crystal  symmetry  case  method  remark  result  experiment
Sb₄SeS₃I₄  Pm  -  PBE+D3(BJ)  -  CBM effective mass 0.33 m_0  -
LiCrSSe  R3m  -  DFT-PBE  -  calculated widest gap in the density of states around EF 0.917 eV; calculated highest occupied to lowest unoccupied eigenvalue gap 0.917 eV  -
ordered Sc₀.₅In₀.₅N  P4/mmm  (110) slab, 9.1 Å film  DFT-PBE  doubtful: the gap is so narrow that the bands may be crossed or inverted  calculated band gap Eg 0.1 eV  -
K₂Zn₆O₇  P4₂/mnm  (110) slab, 7.7 Å film  DFT-PBEsol  -  work function 3.5 eV  -
Ga₂Al₃Sb₄As  Cm  v_Sb (q = 0) (site 2 of 4), 30-atom cell, from the pure elements  DFT-PBE  -  formation energy E_f 3.3 eV  -
ordered Mo₀.₅W₀.₅S₂  C2/m  two-dimensional crystal, 1 layer  PBE+D3(BJ)  -  calculated smallest direct gap 1.792 eV  bulk Mo0.5W0.5S2 (alloy, 2H, P63/mmc): smallest direct gap 1.94 eV (80 K, reflectance spectroscopy)
FeAlGaF9  P3m1  -  HSE03  -  net magnetization 0.4 Bohr magnetons per atom  -
wulfenite (PbMoO4)  I41/a  -  HSE06@PBE  -  calculated smallest direct gap 3.971 eV  -
LiBeAs  P4/nmm  (100) slab, 11.2 Å film  SCAN  -  calculated band gap Eg 1.5 eV  -
TiMoTe₄  P6̄m2  Mo_Ti (q = 0), under +1.5% of biaxial strain in the (0001) plane, 24-atom cell  DFT (LDA)  -  electronic density of states near the Fermi level (within about 0.4 eV) 0.441 states/eV per atom  -
HfTiC2  R-3m  (11-20) surface, 8.0 Å film  DFT-PBE  -  nearest-neighbor distance averaged over all atoms 2.155 Å; slab thickness between the outermost nuclei 6.316 Å; minimum interatomic distance 2.052 Å  -
Ba2ScTaS6  R-3  (11-20) surface, 14.1 Å film  hybrid DFT (HSE06)  -  calculated band gap Eg 1.7 eV  -
MgSO4  Cmcm  -  DFT-PBEsol  -  V/N 12 Å³ per atom  volume 10.96 Å³/atom (4 K, diffraction)
Ti₃Mo₃C₂P₄  P3̄m1  Tiᵢ (q = 0), 48-atom cell, from the pure elements  DFT-PBEsol  -  formation energy E_f 3.0 eV  -
PbSi₃  R3m  As_Si (next to 3 Pb and 1 Si), 16.7% As  DFT-PBE  -  electronic density of states near the Fermi level (within about 0.4 eV) 0.383 states/eV per atom  -
GeSb₂Te₄  -  v_Te (q = 0) (next to 6 Sb) in a sheet, 28-atom cell  BLYP  doubtful  electron affinity χ 4.1 eV  -
C1b NiMnSb  -  (110) slab, 8.4 Å film  DFT-PBE  -  nearest-neighbor distance averaged over all atoms 2.495 Å; slab thickness between the outermost nuclei 6.496 Å; minimum interatomic distance 2.399 Å  -
α-GeSe  -  two-dimensional crystal, 3 layers  rev-vdW-DF2  -  nearest-neighbor distance averaged over all atoms 2.562 Å; out-of-plane distance between the outermost atoms 13.67 Å; average layer spacing d_avg 5.542 Å  -
Ca  -  (110)-oriented slab, about 14 Å thick, with Mg for the outermost Ca  PBE+D3  doubtful: the cell isn't fully relaxed  work function 3.4 eV  -
ordered Cd₀.₇₅Zn₀.₂₅Se  P3m1  (112̄0) slab, 6.3 Å film  DFT (LDA)  -  electron affinity χ 4.1 eV  -
WN  P6₃/mmc  In_W (site 2 of 2), 1 in 16  DFT-PBEsol  doubtful: it includes the strain energy of another functional's geometry  energy of substitution 2.3 eV  -
C15 YIr₂  -  Zr_Y, 25% Zr  rSCAN  doubtful: the average over energy may be far from the value at the Fermi level itself, and can even change the other way  electronic density of states near the Fermi level (within about 0.4 eV) 0.710 states/eV per atom  -
Ga₃P₂As  P3m1  -  PET-MAD-S 1.6 (machine-learned potential)  -  enthalpy of formation -0.5 eV atom⁻¹  -
MgCdSn₂O₆  R3  -  DFT (LDA)  doubtful: it includes the strain energy of another functional's geometry  enthalpy of formation -2.0 eV atom⁻¹  -
cubic Mg₂Si  -  -  PET-OMat-S (machine-learned potential)  -  enthalpy of formation -0.1 eV atom⁻¹  formation enthalpy -67 kJ/mol
ScVSi₄  F222  (110) slab, 8.4 Å film  DFT-PBE  -  electronic density of states near the Fermi level (within about 0.2 eV) 0.731 states/eV per atom  -
Ta₂CS  R3̄m  (112̄0) slab, 14.6 Å film  DFT-PBE  -  electronic density of states near the Fermi level (within about 0.2 eV) 0.418 states/eV per atom  -
ordered Ba₀.₂₅Sr₀.₇₅  Fm3̄m  Baᵢ (q = 0), 32-atom cell, Ba-rich  r²SCAN+SOC  doubtful: it includes the strain energy of another functional's geometry  formation energy E_f 1.3 eV  -
ZrTe  P6̄m2  -  DFT (LDA)  -  C33 215.5 GPa; C44 117.3 GPa  -
TiSnSe₄  P2/m  -  PBE+D3(BJ)  -  V/N 23 Å³ per atom  -
beta-Tl  -  (111) slab, 5.7 Å film  PET-OMAD-S (machine-learned potential)  -  γ_surf 0.4 J m-2  Tl (phase not stated): mean surface energy 0.562 J/m² (545 K, in vacuum or argon)
α-cristobalite GeO₂  -  Bi_Ge, 1 in 8  PET-OMat-S+D3(BJ) (machine-learned potential)  -  energy of substitution 3.3 eV  -